Calculations on LuZrGe (I4/mmm) with anisotropic Eliashberg theory in PBEsol yield a T_c obtained by solving the anisotropic Eliashberg equations of 3.1 K.
Calculations on KCu2S2 (P42/m) with r2SCAN+rVV10, from the optical spectrum yield an intraband plasma energy ħω_p of 2.01 eV.
With r2SCAN, we obtain for chalcopyrite CuGaS2 a static relative permittivity of 10. As measured, it has a static permittivity of 7.6.
Calculations on RbMo2SbO8 (#9) with DD-r2SCANH with spin-orbit coupling yield a calculated energy band gap of 3.6 eV.
With r2SCAN+rVV10, we obtain for CrSeCl (Pmma) (remark: or more) a maximum directional electron effective mass of 50 m_0.
Calculations on Lu2IrH2 (#139) with r2SCAN yield a r2SCAN electron-phonon resistivity at room temperature in the lowest-resistivity direction of 10.43 μΩ cm, a maximum-to-minimum directional resistivity ratio from the r²SCAN functional of 1.11, an electrical resistivity due to phonon scattering at 77 K, calculated with Ziman's formula and the r2SCAN functional of 1.90 μΩ cm, a r2SCAN relative temperature coefficient of the electron-phonon resistivity, d(ln ρ)/dT, at room temperature of 0.394 % per K, a Drude relaxation time at room temperature (r2SCAN) of 26.3 fs and an unscreened plasma frequency ω_p from the r²SCAN functional of 4.15 eV.
Calculations on BaGe2 (Pnma) with r2SCAN+rVV10 yield a heat of formation of -0.6 eV atom⁻¹.
Calculations on Nb2Be2Ge (#127) with r2SCAN yield a net spin moment of 0.0 μ_B/atom.
Calculations on α-B2O3 with HSE06 yield a calculated minimum direct band gap of 8.63 eV and a calculated density of 2.42 g/cm^3. Experiment gives B2O3 (P3121) a density of 2.56 g/cm³ (B2O3-I (hexagonal)).
With r2SCAN+rVV10, we obtain for BiI2Cl (#12) an atomic volume of 39 Å3/atom.
Calculations on Rb3YP2 (#72) with r2SCAN yield a maximum eigenvalue of the hole effective-mass tensor of 4.58 m_0, a hole density-of-states effective mass of 1.25 m_0, a vertical energy spacing from the valence band edge to the next band below of 0.54 eV and a smallest energy separation to the next band among states near the valence band maximum of 0.24 eV.
Calculations on NiZn3 (#225) with r2SCAN, from the optical spectrum yield an intraband plasma energy ħω_p of 8.09 eV.
Calculations on Na3BN2 (#139) with HSE06 yield a calculated minimum direct band gap of 2.46 eV, a calculated density of 2.11 g/cm^3 and an energy relative to competing phases of 64 meV per atom. In the lab, Na3BN2 (monoclinic, P21/c) shows a density of 2.1 g/cm³.
With r2SCAN, we obtain for Na2S4O6·2H2O (#5) a heat of formation of -1.3 eV atom⁻¹. Measurements on Na2S4O6(H2O)2 (phase not stated) find a formation enthalpy of -550 kcal/mol (298 K).
Calculations on SrAu5 (#191) with r2SCAN yield a net spin moment of 0.0 μ_B/atom.
Calculations on GaAsP2O8 (#15) with r2SCAN yield a heat of formation of -2.1 eV atom⁻¹.
With r2SCAN, we obtain for ScAlB4 (#55) a heat of formation of -0.5 eV atom⁻¹.
With r2SCAN+rVV10, harmonic, we obtain for orthorhombic Cu2GeSe3 (#44) (element: Ge) a lowest optical phonon frequency ω_opt(Γ) in r2SCAN (< 0 if imaginary) of 51 cm⁻¹, a highest zone-centre mode frequency from r²SCAN, neglecting LO–TO splitting of 275 cm⁻¹, a r²SCAN maximum phonon frequency ω_max of 283 cm⁻¹, an average phonon frequency (r2SCAN) of 151 cm⁻¹, an upper bound over lower bound of the lowest forbidden phonon frequency range (DFT-r2SCAN, 1 if there is none) of 1.09 and a r2SCAN ZPE of 28.1 meV per atom.
With r2SCAN+rVV10, we obtain for Ge5Te2 (#115) a heat of formation of 0.0 eV atom⁻¹.
With r2SCAN+rVV10, we obtain for CsSb2I7 (#42) a conduction-band effective mass of 0.24 m_0.
Calculations on LiBrF2 (#12) with r2SCAN+rVV10 yield a net spin moment of 0.0 μ_B/atom.
With r2SCAN, we obtain for Rb2Cu2TiS4 (P42/mcm) an atomic volume of 23 Å3/atom. As measured, Rb2Cu2TiS4 (P42/mcm) has a volume of 22.95 Å³/atom (153 K, diffraction).
With HSE06, we obtain for vacancy-ordered double perovskite Rb2SnBr6 (#225) a calculated minimum direct band gap of 2.35 eV.
With r2SCAN, we obtain for K3Ag2Cl5 (#44) a high-frequency relative permittivity of 2.89.
With HSE06, of the electrons alone, at long wavelengths, we obtain for BiTaO4 (Pnna) a birefringence Δn of 0.049 and a refractive index (RI) of 2.225.
With r2SCAN+rVV10, we obtain for K2Hg3Se4 (#72) an electron density-of-states effective mass of 0.22 m_0, a m*_e along the lightest axis of 0.15 m_0, a maximum directional electron effective mass of 0.33 m_0, a vertical energy gap from the conduction band edge to the next band up of 0.86 eV, a hole density-of-states effective mass of 4.58 m_0 and a minimum eigenvalue of the hole effective-mass tensor of 1.25 m_0.
Calculations on CuBe2GaS4 (#121) with r2SCAN yield an atomic volume of 16 Å3/atom.
Calculations on Nb3B4 (#71) with r2SCAN, for the best-conducting or the mean polarisation yield an energy of the first plasmon for the polarisation of highest conductivity or averaged over polarisations of 22.99 eV.
Calculations on Cs4PtAu3 (#164) with r2SCAN+rVV10 yield a heat of formation of -0.3 eV atom⁻¹.
Calculations on Nb3Rh4Pd2B6 (#1) with a learned potential, which relaxed it where DFT didn't yield a MLIP-relaxed volume of 11.24 Å3/atom, a formation energy after relaxation with a machine-learned potential only of -0.512 eV atom⁻¹ and a ML-predicted energy above hull at the ML-relaxed geometry of 67 meV per atom.
Calculations on RbVTeO6 (Ima2) with r2SCAN, of the electrons alone yield a birefringence Δn of 0.098 and a refractive index (RI) of 2.104.
With r2SCAN+rVV10, we obtain for LiLaS2 (#10) (spin-restricted) an atomic volume of 25 Å3/atom.